Calculated properties

Q: What does DFT-PBEsol give for In1 O2 Ti4 Zn1 (P-6m2, #187) (+2.4% biaxial strain in the (10-10) plane)?
A: The atomic volume is 13.7 Å^3/atom.

Task: estimate the GAM result for Ti5 W1 (P4/mmm, #123).
Answer: atomic volume 17.0 Å^3/atom

Task: estimate the vdW-DF-C09 result for Co1 In5 La1 (P4/mmm, #123).
Answer: atomic volume 23.0 Å^3/atom

Experimentally, Cs1 Cu1 O2 (Cmcm) has a volume of 21.59 Å³/atom (diffraction).
Q: What does PBEsol+D3(BJ) give for Cs1 Cu1 O2 (Cmcm, #63)?
A: The atomic volume is 20.5 Å^3/atom.

Q: What does r²SCAN+rVV10 give for Cu2 Fe1 Mn1 N2 Ni4 (I4/mmm, #139) (remark: not the ground state)?
A: The atomic volume is 10.5 Å^3/atom.

Q: What does r²SCAN+rVV10 give for Nb1 S2 Se2 Sn1 (P-3m1, #164)?
A: The atomic volume is 22.6 Å^3/atom.

Task: estimate the DFT-r2SCAN result for Mg1 Mn6 Se5 Te2 (R3m, #160) (remark: not the ground state).
Answer: atomic volume 27.8 Å^3/atom

Q: What does r²SCAN+D3(BJ) give for Ca1 La2 O4 (Fd-3m, #227)?
A: The atomic volume is 18.5 Å^3/atom.

Q: What does PET-OMat-S (machine-learned potential) give for PtNi2Ge3 (P4/mmm)?
A: The atomic volume is 14.2 Å^3/atom.

Measurements on Au1 Cu1 (P4/mmm) find a volume of 14.39 Å³/atom (diffraction).
Task: estimate the DFT (LDA) result for Au1 Cu1 (R-3m, #166).
Answer: atomic volume 14.3 Å^3/atom

Task: estimate the DFT-r2SCAN result for Cd1 Na2 O4 Zr1 (I-4, #82).
Answer: atomic volume 16.1 Å^3/atom

Q: What does DFT-r2SCAN give for Al3 Pt1 Ru2 (Cmmm, #65) (at 3 GPa)?
A: The atomic volume is 13.3 Å^3/atom.

Task: estimate the r²SCAN+SOC result for CsK2TlCl4 (P2/m) (+0.8% biaxial strain in the (001) plane).
Answer: atomic volume 34.6 Å^3/atom

Q: What does TM give for Ge1 Mg4 Mn4 Si3 (I4mm, #107) (+1.5% uniaxial strain along [110]) (remark: not the ground state; doubtful: the cell isn't fully relaxed)?
A: The atomic volume is 15.4 Å^3/atom.

Q: What does rMS-RPBEl give for YTi2N3 (I4/mmm)?
A: The atomic volume is 11.4 Å^3/atom.

Q: What does DFT-HSE06 give for Cd1 F6 Na1 Rb1 (P312, #149)?
A: The atomic volume is 19.6 Å^3/atom.

Q: What does BLYP give for Fe1 La1 O6 Sr2 (Fm-3m, #225) (remark: not the ground state)?
A: The atomic volume is 14.9 Å^3/atom.

Q: What does DFT-PBEsol give for K2Tl2Se3S (Fmm2)?
A: The atomic volume is 27.7 Å^3/atom.

Q: What does DFT-PBEsol give for Li1 Sb1 Se2 (R-3m, #166)?
A: The atomic volume is 22.4 Å^3/atom.

Task: estimate the DFT-r2SCAN result for Bi1 O6 Sr2 Ta1 (Fm-3m, #225).
Answer: atomic volume 15.4 Å^3/atom

Q: What does DFT-HSE06 give for Al2 In1 P3 (P6322, #182) (-3.6% biaxial strain in the (10-10) plane)?
A: The atomic volume is 17.0 Å^3/atom.

Q: What does DFT-PBEsol give for Ir1 Ni1 Ti1 Zn1 (I-4m2, #119)?
A: The atomic volume is 13.1 Å^3/atom.

Task: estimate the DFT-HSE06 result for As1 Ba1 Br1 Mg1 (P4/nmm, #129) (+1% biaxial strain in the (110) plane).
Answer: atomic volume 29.9 Å^3/atom

Task: estimate the DFT-r2SCAN result for Al5 Rh3 (P-6m2, #187).
Answer: atomic volume 14.5 Å^3/atom

Task: estimate the DFT-PBEsol result for Cd2 S1 Se3 Zn2 (Amm2, #38).
Answer: atomic volume 24.2 Å^3/atom

Task: estimate the optB88-vdW result for La3As2P (P-3m1).
Answer: atomic volume 29.2 Å^3/atom

Q: What does DFT-r2SCAN give for Cd7 Se4 Te3 (R3m, #160)?
A: The atomic volume is 25.1 Å^3/atom.

Measurements on Cr3B4 (Immm) find a volume of 8.20 Å³/atom (diffraction).
Task: estimate the DFT-r2SCAN result for Cr3B4 (Immm).
Answer: atomic volume 7.8 Å^3/atom

Measurements on unstrained NiMn (Pm-3m) find a volume of 13.23 Å³/atom (diffraction).
Task: estimate the DFT-PBEsol result for β-NiMn (+4.5% uniaxial strain along [111]).
Answer: atomic volume 12.1 Å^3/atom

Task: estimate the DFT-HSE06 result for Cr1 Li8 (I4/mmm, #139).
Answer: atomic volume 19.6 Å^3/atom

Q: What does DFT (LDA) give for PbCd2SeTe2 (Cm) (+1.5% uniaxial strain along [010])?
A: The atomic volume is 34.4 Å^3/atom.

Task: estimate the PET-OMat-S (machine-learned potential) result for Cd2 N4 P1 Tl1 (Pmn21, #31).
Answer: atomic volume 14.4 Å^3/atom